First-principles data

[DFT (r2SCAN)] TiZr6Bi (R-3): cell length a = 7.996 Å, c-axis length = 9.799 Å, density = 7.383 g/cm³, average nearest-neighbor distance = 2.832 Å
[DFT (r2SCAN)] NbCo7 (Fm-3m): cell volume per atom = 11.5 A^3/atom
[DFT (PBEsol)] V6GaRh (Pm-3): cell volume per atom = 13.1 A^3/atom
[LAK] K2SnBr6 (I4/m): cell volume per atom = 32.8 A^3/atom
[SCAN] TiSnNbS6 (P-31c) (remark: doubtful: it includes the strain energy of another functional's geometry): enthalpy of formation = -0.98 eV atom⁻¹
[DFT (PBEsol)] Sc4AuAg2Cd (R-3m), under uniaxial strain of +1% in the [0001] direction: cell volume per atom = 19.7 A^3/atom
[DFT (r2SCAN)] V7Cu (I4/mmm): density = 6.661 g/cm³, average nearest-neighbor distance = 2.536 Å, cell length a = 4.182 Å, c-axis length = 11.98 Å, average Cu-site bond length (8 nearest neighbors) = 2.588 Å
[SevenNet-l3i5 (machine-learned potential)] LiSnCl3 (Pm): cell volume per atom = 30.8 A^3/atom
[DFT (LDA)] AuGa (Pnma): density of states within about 0.2 eV of the Fermi energy = 0.246 states/eV per atom
[vdW-DF-cx] YSc3In2N6 (Amm2): average electron effective mass = 0.38 m0
[WC] CdCr2SnO6 (R3): net magnetic moment μ = 0.60 Bohr magnetons per atom
[hybrid DFT (HSE06)] InCoI3 (C2/m), in the InMnI3 lattice: net magnetic moment μ = 0.60 Bohr magnetons per atom
[DFT (PBEsol)] Fe13Ni (Amm2), -0.75% biaxial strain in the (100) plane (remark: doubtful): cell volume per atom = 9.9 A^3/atom
[DFT (r2SCAN)] CsCl-type CoFe, +4.5% biaxial strain parallel to (110), zero out-of-plane strain: net magnetic moment μ = 2.45 Bohr magnetons per atom [measured: unstrained Fe0.5Co0.5 (Pm-3m): saturation moment per atom = 2.42 μB (magnetization)]
[TPSSh] BaIn2O4 (P21/m), -0.8% biaxial strain parallel to (100): calculated bandgap energy = 3.28 eV [measured: unstrained BaIn2O4 (monoclinic, P21/c): band gap = 2.8 eV (powder, diffuse reflectance)]
[DFT (PBEsol)] MoFe3B4 (Pm): net magnetic moment μ = 0.56 Bohr magnetons per atom
[HSE06+D3(BJ)] C10H2CuF12O4 (P-1), under an applied pressure of 2 GPa: net magnetic moment μ = 0.03 Bohr magnetons per atom
[DFT (LDA)] Cu2CdGeSeS3 (P1), P1 order with 50% unlike pairs (remark: doubtful: it includes the strain energy of another functional's geometry): relative energy vs. the Cm ordering with 67% heteroatomic pairs = 16.71 meV atom⁻¹
[TPSSh] Ta2O5 (C2/m), under an applied pressure of 3 GPa: calculated lowest direct band-gap energy E_dir = 3.049 eV, median optical transition energy = 8.011 eV [measured: Ta2O5 (Amm2) at ambient pressure: band gap = 4.0 eV (powder, diffuse reflectance)]
[DFT (PBEsol)] LiMnAs (P4/nmm) (remark: not the ground state): density of states within about 0.2 eV of the Fermi energy = 0.623 states/eV per atom, spin polarisation of the electronic states near the Fermi level = -28.88 %, highest spin magnetic moment among all atomic sites = 1.721 Bohr magnetons, MAE per atom (> 0 for easy axis) = 0.081 meV atom⁻¹, uniaxial magnetocrystalline anisotropy constant Ku (positive for easy axis) = 0.868 MJ/m³, orbital magnetic moment of the most magnetic element = 0.034 Bohr magnetons [measured: LiMnAs (tetragonal, antiferromagnetic, P4/nmm): ordered moment = 3.72 μB (for Mn, 1.6 K, neutron powder diffraction)]
[r2SCAN0] C2As2F12N2Te4 (P21/c): calculated bandgap energy = 2.99 eV
[DFT (LDA)] MgNi2Al (P63/mmc): enthalpy of formation = -0.34 eV atom⁻¹
[MS-B86bl] Ni5Pd (P4/mmm), spins ferromagnetic: density of states within about 0.2 eV of the Fermi energy = 1.232 states/eV per atom, spin polarisation of the electronic states near the Fermi level = -73.83 %, highest spin magnetic moment among all atomic sites = 0.769 Bohr magnetons
[DFT (r2SCAN)] K2TlScCl6 (P4/mmm): enthalpy of formation = -1.90 eV atom⁻¹